| Formula | Space group | Functional | Remark | Highest phonon wavenumber at q = 0 (without LO–TO splitting) [1/cm] | experiment |
|---|---|---|---|---|---|
| Na3PS4 | Pmn21 | r2SCAN+rVV10 | without LO-TO splitting | 563 | Na3PS4 (P-421c): highest zone-centre phonon 570 cm⁻¹ (powder, 100 K, Raman) |
| BiCl4Li | P21/c | r2SCAN+rVV10 | without LO-TO splitting | 293 | - |
| Nb2O7Te | C2 | r2SCAN+D4 | without LO-TO splitting | 930 | - |
| FK2P3Th2 | R-3m | r2SCAN meta-GGA | without LO-TO splitting | 289 | - |